{"formula": "Sc₂GaN₃", "sg": "P4/mmm", "case": "on the lattice of Sc2AlN3", "xc": "PET-MAD-S 1.6 (machine-learned potential)", "elastic modulus C44 [GPa]": 169.9, "Poisson's ratio (Voigt–Reuss–Hill average)": 0.216, "aggregate compressional wave velocity VP [km/s]": 9.297, "speed of sound (shear waves, polycrystal) [km/s]": 5.596, "Debye temperature from elastic wave velocities [K]": 844.1}
{"formula": "Ga₇PAs₅Sb", "sg": "R3m", "xc": "GFN1-xTB (tight binding)", "elastic modulus C44 [GPa]": 24.43, "Poisson's ratio (Voigt–Reuss–Hill average)": 0.300, "Vickers hardness HV from an empirical formula [GPa]": 4.029, "aggregate compressional wave velocity VP [km/s]": 4.358, "speed of sound (shear waves, polycrystal) [km/s]": 2.330, "Debye temperature from elastic wave velocities [K]": 266.8}
{"formula": "Ti3TaCo12", "sg": "R-3m", "xc": "EAM (force field)", "elastic modulus C44 [GPa]": 52.72}
{"formula": "CaY", "sg": "Pm-3m", "xc": "DFT-PBE", "elastic modulus C44 [GPa]": 25.20, "Poisson's ratio (Voigt–Reuss–Hill average)": 0.303}
{"formula": "hafnium mononitride", "sg": "Fm3̄m", "case": "on the lattice of TiN", "xc": "DFT-PBE", "elastic modulus C44 [GPa]": 147.3, "Poisson's ratio (Voigt–Reuss–Hill average)": 0.301, "aggregate compressional wave velocity VP [km/s]": 7.320, "speed of sound (shear waves, polycrystal) [km/s]": 3.902, "Debye temperature from elastic wave velocities [K]": 610.4, "lab value": "unstrained HfN (NaCl type, Fm-3m): Debye temperature = 291 K (298 K, diffraction, X-ray Debye-Waller factors); unstrained HfN (cubic, Fm-3m): Poisson's ratio = 0.25"}
{"formula": "LaSi₂NbO₈", "sg": "I4̄m2", "xc": "MACE-MPA-0 (machine-learned potential)", "elastic modulus C44 [GPa]": 43.64, "Poisson's ratio (Voigt–Reuss–Hill average)": 0.349, "aggregate compressional wave velocity VP [km/s]": 7.077, "speed of sound (shear waves, polycrystal) [km/s]": 3.412, "Debye temperature from elastic wave velocities [K]": 495.3}
{"formula": "ruthenium metal", "sg": "Fm3̄m", "xc": "RPBE", "elastic modulus C44 [GPa]": 240.1, "Poisson's ratio (Voigt–Reuss–Hill average)": 0.241, "aggregate compressional wave velocity VP [km/s]": 6.683, "speed of sound (shear waves, polycrystal) [km/s]": 3.905, "Debye temperature from elastic wave velocities [K]": 535.0, "lab value": "Ru (A3, P63/mmc): Debye temperature = 580 K; Ru (P63/mmc): longitudinal speed of sound = 6.78 km/s (single crystal, 295 K), transverse speed of sound = 3668 m/s (polycrystal, 293 K); Ru (hcp, P63/mmc): Poisson's ratio = 0.25"}
{"formula": "YAg", "sg": "Pm3̄m", "xc": "DFT-PBEsol", "elastic modulus C44 [GPa]": 38.44, "Poisson's ratio (Voigt–Reuss–Hill average)": 0.310, "aggregate compressional wave velocity VP [km/s]": 4.084, "speed of sound (shear waves, polycrystal) [km/s]": 2.141, "Debye temperature from elastic wave velocities [K]": 250.7, "lab value": "C44 = 37.2 GPa (300 K, experiment quoted from Morris et al. 2004)"}